First-principles data

| Compound | Symmetry | System | Theory | Theoretical band gap [eV] | measured |
|---|---|---|---|---|---|
| HfTiN2 | C2/m | - | revPBE | 0.00 | - |
| orthorhombic InGaAl4P6 | No. 21 | under uniaxial strain of +1.5% in the [010] direction | GLLB-SC | 2.67 | - |
| SiGe | P$\bar{3}$m1, No. 164 | - | PBE | 0.00 | Si0.5Ge0.5 (alloy, amorphous): optical gap 1.45 eV (film, hydrogenated a-Si,Ge:H, about 50 at.% Ge, glow discharge, Tauc plot) |
| PbGeSiN$_4$ | Pm, No. 6 | same cell size and shape as SnGeSiN$_4$ | HSE06@PBE | 1.74 | - |
| CdZn$_3$S$_3$Se | R3m, No. 160 | uniaxial strain ε = -1.5% along [0001] | PBEsol | 1.38 | - |
| Sn$_3$SiC$_4$ | P$\bar{4}$3m, No. 215 | +1% equibiaxial strain in (001) | MS2 | 1.64 | - |
| Si$_3$Ge$_5$ | Cm, No. 8 | - | PBE0 | 1.48 | - |
| LiBaH$_3$ (lithium barium hydride) | Pm$\bar{3}$m, No. 221 | - | PBE0@PBE | 3.85 | - |
| ZnBi$_2$SnO$_6$ | R3, No. 146 | - | HSEsol | 4.21 | - |
| Ga$_2$AlN$_3$ | P$\bar{3}$m1, No. 164 | - | LAK | 2.40 | Ga2AlN3 (alloy, P63mc): band gap 4.09 eV (film, photoluminescence peak) |
| ScCu2GaO4 | P-3m1 | at 3 GPa | GW (G0W0 from PBE) | 2.31 | - |
| ZnO (zinc oxide) | F$\bar{4}$3m, No. 216 | - | GW (G0W0 from PBE) | 1.74 | band gap 3.27 eV (zinc blende) |